Computed values

Task: estimate the SevenNet-0 (machine-learned potential) result for FeMn₅Si₂ (Amm2) (remark: doubtful: it relaxed to a cell whose proportions differ from the given one's by over 8%).
Answer: GH 44.06 GPa, E_Hill 122.8 GPa, Voigt-Reuss-Hill Poisson ratio ν_VRH 0.394, polycrystalline longitudinal sound velocity 5.913 km s⁻¹, transverse sound velocity vt of the polycrystalline aggregate 2.473 km s⁻¹ and ΘD (elastic) 372.9 K

Q: What does DFT (PBEsol) give for ordered Al₀.₂₅In₀.₇₅N (Pm3̄m)?
A: The GH is 117.7 GPa, the E_Hill is 293.5 GPa, the C11 is 308.1 GPa, the C12 is 136.4 GPa and the C44 is 145.3 GPa.

Q: What does PET-MAD-S 1.6 (machine-learned potential) give for In₆N₅P (Cm)?
A: The GH is 46.59 GPa, the E_Hill is 123.7 GPa, the Voigt-Reuss-Hill Poisson ratio ν_VRH is 0.327, the theoretical Vickers hardness (Hv, empirical model) is 7.036 GPa, the polycrystalline longitudinal sound velocity is 5.309 km s⁻¹ and the transverse sound velocity vt of the polycrystalline aggregate is 2.691 km s⁻¹.

Q: What does EAM (force field) give for Cu?
A: The GH is 47.98 GPa, the E_Hill is 129.0 GPa, the C11 is 170.1 GPa, the C12 is 121.8 GPa, the C44 is 75.83 GPa and the Voigt-Reuss-Hill Poisson ratio ν_VRH is 0.344.
As measured, it has a shear modulus of 48 GPa (bulk), a Young's modulus of 120 GPa (fcc), a C11 of 170 GPa (fcc, single crystal, 298 K), a C12 of 122.1 GPa (single crystal, 298 K), a C44 of 75.4 GPa (at room temperature, by averaging published measurements, on single crystals) and a Poisson's ratio of 0.343 (A1 (fcc)).

Task: estimate the RPBE result for Cd2ZnSTe2 (P3m1).
Answer: GH 12.82 GPa, E_Hill 34.43 GPa, C11 52.43 GPa, C12 28.29 GPa, C13 24.69 GPa and C33 68.70 GPa

Task: estimate the MACE-MPA-0 (machine-learned potential) result for ordered Ta₀.₅Nb₀.₅N (P6̄).
Answer: GH 101.9 GPa, E_Hill 278.6 GPa, C11 475.2 GPa, C12 301.2 GPa, C13 255.6 GPa and C33 578.9 GPa

Task: estimate the PET-OMAD-S (machine-learned potential) result for 4H-Ag (P6₃/mmc) (starting from the P63/mmc structure).
Answer: GH 44.44 GPa, E_Hill 117.9 GPa, energy relative to fcc 3.52 meV atom⁻¹, Voigt-Reuss-Hill Poisson ratio ν_VRH 0.326, polycrystalline longitudinal sound velocity 3.998 km s⁻¹ and transverse sound velocity vt of the polycrystalline aggregate 2.031 km s⁻¹
When Ag (Fm-3m) is measured, the Poisson's ratio is 0.379 (298 K), the longitudinal speed of sound is 3700 m/s, or 3.7 km/s (298 K, approximate typical value) and the transverse speed of sound is 1.59 km/s (polycrystal, 293 K). When Ag (fcc, Fm-3m) is measured, the shear modulus is 30.3 GPa and the Young's modulus is 79 GPa.

Q: What does MACE-MPA-0 (machine-learned potential) give for B1 PbS (starting from the R3m structure)?
A: The GH is 25.23 GPa, the E_Hill is 64.80 GPa, the C11 is 112.9 GPa, the C12 is 18.52 GPa, the C44 is 16.14 GPa and the total energy with respect to the NaCl-type structure is 0.00 meV atom⁻¹.
In experiments on it, the shear modulus is 33 GPa (cubic, polycrystal, 293 K, isotropic average from single-crystal data), the Young's modulus is 68.95 GPa (polycrystal, PECS sintered, resonant ultrasound spectroscopy), the C11 is 126 GPa (cubic, single crystal, 298 K), the C12 is 28.9 GPa (galena, 298 K) and the C44 is 24.8 GPa (cubic).

Q: What does MACE-MPA-0 (machine-learned potential) give for MoHf₃C₄ (Pm3̄m)?
A: The GH is 208.2 GPa, the E_Hill is 511.0 GPa, the C11 is 639.0 GPa, the C12 is 148.4 GPa, the C44 is 186.6 GPa and the Voigt-Reuss-Hill Poisson ratio ν_VRH is 0.227.

Q: What does r2SCAN meta-GGA give for Sn₃N₄ (I4̄3d)?
A: The GH is 48.54 GPa, the E_Hill is 123.8 GPa, the C11 is 120.8 GPa, the C12 is 77.50 GPa and the C44 is 82.65 GPa.
Experiment gives Sn3N4 (γ, spinel, Fd-3m) a shear modulus of 64 GPa (nanoindentation).

Q: What does EAM (force field) give for CoAg3 (Pmm2)?
A: The GH is 39.96 GPa, the E_Hill is 107.6 GPa, the Voigt-Reuss-Hill Poisson ratio ν_VRH is 0.346, the polycrystalline longitudinal sound velocity is 4.104 km s⁻¹, the transverse sound velocity vt of the polycrystalline aggregate is 1.989 km s⁻¹ and the ΘD (elastic) is 265.6 K.

Task: estimate the MACE-MPA-0+D3(BJ) (machine-learned potential) result for ZnSiO₃ (C2/m).
Answer: GH 52.70 GPa, E_Hill 134.0 GPa and Voigt-Reuss-Hill Poisson ratio ν_VRH 0.271